Computed values

MgCN2 (R-3m, #166)
functional: r2SCAN meta-GGA
incompressibility: 106 GPa

Sc-Ni-Au compound ScNi4Au (F-43m, #216), (100) slab
functional: r2SCAN meta-GGA
work function φ: 4.79 eV

V9Te8 (P1)
functional: r²SCAN+rVV10
ρ_calc: 6.40 g/cm3
energy relative to competing phases: 67 meV per atom
E_coh per atom: 4.32 eV atom⁻¹
DOS(EF): 0.39 per eV per atom

LiCa6Ni2 (Immm)
functional: r2SCAN meta-GGA
atomic volume: 29.9 Å³ per atom

Ni7As (Fm-3m)
functional: r2SCAN meta-GGA
G: 82 GPa
E-modulus: 217 GPa

spinel Cr2MgS4
functional: HSE06 hybrid DFT
computed smallest direct band-gap energy Eg,dir: 2.88 eV
ρ_calc: 3.24 g/cm3

MgCdTe2 (magnesium cadmium telluride) (P-4m2, #115)
functional: AFQMC on cohesion (with the RPA's size correction)
AFQMC atomization energy per atom: 2.68 eV atom⁻¹
proportion of the cohesion energy arising from correlation effects: 36.8 %

Bi2O2S (Pnnm, #58)
functional: HSE06 hybrid DFT
computed smallest direct band-gap energy Eg,dir: 2.04 eV

Zr2CuGeSi3 (Cmcm)
functional: r2SCAN meta-GGA
atomic volume: 16.3 Å³ per atom

Ruddlesden-Popper TiSr2O4
functional: r²SCAN0
computed smallest direct band-gap energy Eg,dir: 4.84 eV
ρ_calc: 5.10 g/cm3
energy relative to competing phases: -11 meV per atom
measured: density 4.7 g/cm³

ZrAs2 (Pnma)
functional: r²SCAN+rVV10
magnetic moment: 0.00 Bohr magnetons per atom

V4GaSnC2 (vanadium gallium tin carbide) (P-6m2, #187), (0001) slab
functional: r2SCAN meta-GGA
work function φ: 4.72 eV

Sr2TeCl2 (P-3m1, #164)
functional: r2SCAN meta-GGA
G: 18 GPa
E-modulus: 45 GPa

full-Heusler SnPd2Sc
functional: r²SCAN+rVV10
atomic volume: 17.3 Å³ per atom
measured: volume 17.19 Å³/atom (diffraction)

Ti6SiN4 (Cmcm, #63)
functional: the RPA on the bulk modulus (on r²SCAN's orbitals)
B0 (RPA): 215 GPa

Sc-Pd-Ga compound ScPdGa (Pnma, #62), (201) slab
functional: r2SCAN meta-GGA
work function φ: 3.70 eV

Sb4Te3Se3 (R3m, #160)
functional: HSE06 hybrid DFT
computed band gap: 0.35 eV
measured: Sb2Se1.5Te1.5 (alloy): optical gap 0.09 eV (optical properties)

MgIn2Ge2 (magnesium indium germanide) (P-3m1, #164)
functional: r2SCAN meta-GGA
G: 16 GPa
E-modulus: 43 GPa

YMoF6 (yttrium molybdenum fluoride) (R-3, #148)
functional: r2SCAN meta-GGA
incompressibility: 5 GPa

Mn-Fe-Ga compound Mn2Fe3Ga3 (Cm, #8)
functional: r2SCAN meta-GGA
magnetic moment: 0.00 Bohr magnetons per atom

β-CoCsO2, double counting: following, kelvin: 600
functional: r²SCAN+DMFT at 600 K, paramagnetic
gap in the paramagnetic DMFT spectral function: 1.7 eV
largest dynamically screened local magnetic moment along a single axis in the paramagnetic phase (DMFT): 3.56 μ_B
largest DMFT instantaneous local moment m_inst along the spin quantisation axis: 3.61 μ_B

Ta4Fe2N (Fd-3m)
functional: r2SCAN meta-GGA
atomic volume: 14.0 Å³ per atom

Ba3BiO6 (barium bismuth oxide) (P21/c, #14)
functional: r²SCAN+rVV10
magnetic moment: 0.10 Bohr magnetons per atom

P2O3F4 (Cmcm, #63)
functional: HSE06+D3
atomic volume: 15.3 Å³ per atom

Pb4SeS3 (R-3m, #166)
functional: r2SCAN meta-GGA
ρ_calc: 7.62 g/cm3
energy relative to competing phases: 4 meV per atom
E_coh per atom: 3.50 eV atom⁻¹

PdSeI (P42/mmc)
functional: r²SCAN+rVV10
formation energy: -0.30 eV atom⁻¹

MgTi5N6 (magnesium titanium nitride) (C2/m, #12), (131) slab
functional: r2SCAN meta-GGA
surface formation energy: 1.45 J m⁻²

double perovskite ScBa2SbO6
functional: diffusion Monte Carlo on cohesion (with LDA's fixed nodes)
E_coh (DMC): 5.71 eV atom⁻¹

In2CdSiAs4 (I-4, #82)
functional: r2SCAN meta-GGA
G: 31 GPa
E-modulus: 79.4 GPa

Fe-Co compound Fe5Co4 (I4/mmm, #139), (100) slab
functional: r2SCAN meta-GGA
surface formation energy: 2.88 J m⁻²

SnIrTe (tin iridium telluride) (P21/c, #14), (100) slab
functional: r2SCAN meta-GGA
surface formation energy: 0.78 J m⁻²

BaSbO2Cl (Cmcm, #63)
functional: r2SCAN meta-GGA
formation energy: -2.33 eV atom⁻¹